Simulation summary

| compound | symmetry | system | functional | result | lab value |
|---|---|---|---|---|---|
| GaSbO4 | No. 18 | - | r2SCAN+rVV10 | volume per atom 10.5 Å3/atom | - |
| (0001) ordered BiBr1.5Cl1.5 surface | No. 143 | - | HSE06, with the vacuum from r2SCAN+rVV10 | HSE06 ionization potential 7.67 eV; electron affinity χ of the lowest-energy surface calculated with HSE06 3.45 eV | - |
| ScAlCO | No. 166 | - | r2SCANh | net spin moment 0.00 μB per atom | - |
| (0001) Bi2ThO4S surface | No. 166 | against: water | band alignment (HSE06, as a correction to r2SCAN+rVV10) | height of the HSE06 conduction band edge above the water reduction level at pH 7 0.19 eV; band-edge overpotential for oxygen evolution χ(O₂) at pH 7 (HSE06) 1.62 eV; lesser of the available HER and OER overpotentials in neutral water at the HSE06 level 0.19 eV | - |
| Si: silicon with 1 N and 1 H added, and 3 Si removed, in charge state −2, structure 2d3ea0 | - | - | PBEsol | energy referenced to the starting point -0.59 eV | - |
| (101) BaNiSn3 surface | No. 107 | no spin | r2SCAN | γ_surf 0.72 J/m² | - |
| LiAlSe2 | No. 33 | start: r²SCAN | GW (G₀W₀@r2SCAN) | computed energy gap 5.01 eV | band gap = 3.6 eV (powder, optical band gap) |
| ZrAsTe | No. 71 | - | r2SCAN+rVV10 | net spin moment 0.00 μB per atom | - |
| TaTeF2 | No. 71 | - | HSE06+D3 | net spin moment 0.00 μB per atom | - |
| LaTeCl | Pmmn | - | HSE06 | computed smallest direct band-gap energy Eg,dir 2.80 eV | - |
| Ni7Cd2B7 | No. 74 | - | r2SCAN | volume per atom 9.5 Å3/atom | - |
| (110) Zr2ReNi surface | No. 225 | - | r2SCAN+rVV10 | vacuum work function 4.20 eV | - |
| SrBeSi | P63/mmc | - | r2SCAN | D_calc 3.19 g/cm^3; energy relative to competing phases 43 meV per atom; cohesive energy 3.75 eV/atom; DOS at the Fermi level 0.22 per eV per atom | - |
| La2Ru | No. 58 | - | PBE | net spin moment 0.00 μB per atom | - |
| SiMe3(NH2), 200 °C | - | - | PBE-D3 | ETS on oxide 0.43 eV; oxide-surface reaction energy -0.77 eV; log10(coated area/total area) for the slower surface -7.30 | - |
| (100) Tl2PdSe2 surface | No. 65 | - | r2SCAN+rVV10 | γ_surf 0.45 J/m² | - |